1. CuBa2Te3 [P-6, No. 174], at 2 GPa: PET-OMAD-S (machine-learned potential) (remark: doubtful: it relaxed to a cell whose proportions differ from the given one's by over 8%) V/N 44 Å³/atom
2. CaNaAsO4 [Pnma, No. 62], (001) biaxial strain, ε_∥ = +4.5%, ε_⊥ = 0: GGA-PBE average nearest-neighbor distance ⟨d_NN⟩ 1.935 angstrom, minimum distance from O to its nearest neighbors 1.710 angstrom, first-shell O bond distance (max.) 1.738 angstrom
3. CoNi2Cu [R3m]: EAM (force field) minimum optical phonon frequency ω_min at the Γ point (imaginary modes negative) 94.89 cm-1
4. Fe4CoPtNi2 [P4/mmm]: r²SCAN V/N 12 Å³/atom
5. alpha-AlAgO2: SevenNet-0 (machine-learned potential) bulk modulus B 148 GPa
6. GaIn2NAs2 [P3m1, No. 156]: GGA-PBE formation enthalpy 0.1 eV atom⁻¹
7. Hf2CN [P4/mmm, No. 123], lattice fixed to that of Ti2CN: SevenNet-l3i5 (machine-learned potential) G_H 254.8 GPa, polycrystalline Young's modulus (Hill) 661.6 GPa, elastic constant C11 866.0 GPa, elastic constant C12 522.8 GPa, elastic constant C13 233.3 GPa, elastic constant C33 1207 GPa
8. marcasite FeS2 [Pnnm, No. 58], -2% (001) biaxial strain: GGA-PBE (remark: without LO-TO splitting) maximum zone-center phonon frequency (no LO-TO splitting) 480 cm-1; vs lab value: unstrained FeS2 (Pnnm): highest zone-centre phonon = 455 cm⁻¹ (Raman scattering)
9. BiAuAgK4Sb [Cm, No. 8]: HSE06@PBE computed VBM–CBM gap 1.5 eV
10. ordered AgCl0.5I0.5 [P3m1, No. 156]: GFN1-xTB (tight binding) bulk modulus B 39 GPa
11. Zn3GeO4 [Cm, No. 8]: HSE06@PBE computed VBM–CBM gap 1.1 eV
12. AlSc2YN4 [I4/mmm, No. 139], [100] axis strained uniaxially by +1%: GGA-PBEsol c-axis lattice parameter 8.759 angstrom, density 4.722 g/cm³, average nearest-neighbor distance ⟨d_NN⟩ 2.136 angstrom, minimum distance from Sc to its nearest neighbors 2.187 angstrom, first-shell Sc bond distance (max.) 2.313 angstrom, mean lateral strain ε_lat -0.199 %